Q: What does DFT (r2SCAN) give for Y4In (I4/m)?
A: The magnetisation is 0.14 T and the spin polarisation at Fermi level is 18 %.

Task: estimate the DFT (r2SCAN) result for TiNbWIr (#216).
Answer: electrons per atom (filled shells, Ti 3d) 2.8, band centre from the Fermi level (filled shells, Ti 3d) -2.46 eV, electrons per atom (filled shells, Nb 4d) 4.2, band centre from the Fermi level (filled shells, Nb 4d) -3.20 eV, electrons per atom (filled shells, W 5d) 5.2 and band centre from the Fermi level (filled shells, W 5d) -2.26 eV

Q: What does DFT (r2SCAN) give for PdGaSn (#216)?
A: The states at the Fermi level is 0.33 per eV per atom.

Task: estimate the DFT (r2SCAN) result for Co2ZrGe (#225).
Answer: colour CIELAB (L*) 78, colour CIELAB (a*) -5, colour CIELAB (b*) 5 and colour CIELAB (C*) 7

Q: What does r2SCAN+SOC give for Sr2CrTaO6 (Fm-3m)?
A: The magnetic anisotropy constant is -0.029 MJ/m³ and the magnetic anisotropy energy is -0.023 meV per magnetic atom.

Task: estimate the DFT (r2SCAN) result for LaPd2P (#63).
Answer: nearest neighbours (Pd–P) 2.38 Å and nearest neighbours (La–Pd) 3.14 Å

Task: estimate the r2SCAN+U result for Ba2CoWO6 (Fm-3m).
Answer: electrons per atom (filled shells, O 2p) 5.1 and band centre from the valence band top (filled shells, O 2p) -2.52 eV

Q: What does r2SCAN+U give for Tl2Ba2CuO6 (Cmce)?
A: The volume is 16.1 Å³/atom.
Experimentally, Tl2Ba2CuO6 (Cmce) has a volume of 15.87 Å³/atom (diffraction).

Task: estimate the r2SCAN+rVV10 result for lanthanum sesquitelluride (La2Te3) (#167).
Answer: band centre from the valence band top (filled shells, Te 5p) -1.29 eV

Q: What does DFT (r2SCAN) give for LaIr2GaSi (#129)?
A: The permittivity at 633 nm (ε1) is 2.9 and the permittivity at 633 nm (ε2) is 15.

Task: estimate the DFT (r2SCAN) result for SnVSe2 (P63/mmc).
Answer: mean spins with what they induce (V) 1.11 μB

Q: What does DFT (r2SCAN) give for Hf2ZnGa (P4/mmm)?
A: The states at the Fermi level is 0.63 per eV per atom.

Q: What does r2SCAN+rVV10 give for BaZn2Sb2 (#62)?
A: The electrons per atom (filled shells, Ba 5p) is 6.0, the band centre from the valence band top (filled shells, Ba 5p) is -14.32 eV, the electrons per atom (filled shells, Zn 3d) is 10, the band centre from the valence band top (filled shells, Zn 3d) is -7.82 eV, the electrons per atom (filled shells, Sb 5s) is 1.8 and the band centre from the valence band top (filled shells, Sb 5s) is -9.68 eV.

Task: estimate the r2SCAN+rVV10 result for Ca3Au2Bi2 (#65).
Answer: states at Fermi level with spin-orbit coupling 0.27 per eV per atom

Task: estimate the r2SCAN+rVV10 result for Sn4SbTeSe2 (P2/m).
Answer: shear modulus 24.0 GPa, Young's modulus 62.7 GPa, Poisson ratio 0.31, density 6.51 g/cm³, hydrostatic bulk modulus 54.3 GPa and universal anisotropy index 1.7

Q: What does DFT (r2SCAN) give for CaRhZnSi2 (#119)?
A: The elastic constant (C11) is 172 GPa, the elastic constant (C12) is 64.6 GPa, the elastic constant (C13) is 84.2 GPa, the elastic constant (C33) is 188 GPa, the elastic constant (C44) is 66.4 GPa and the elastic constant (C66) is 41.2 GPa.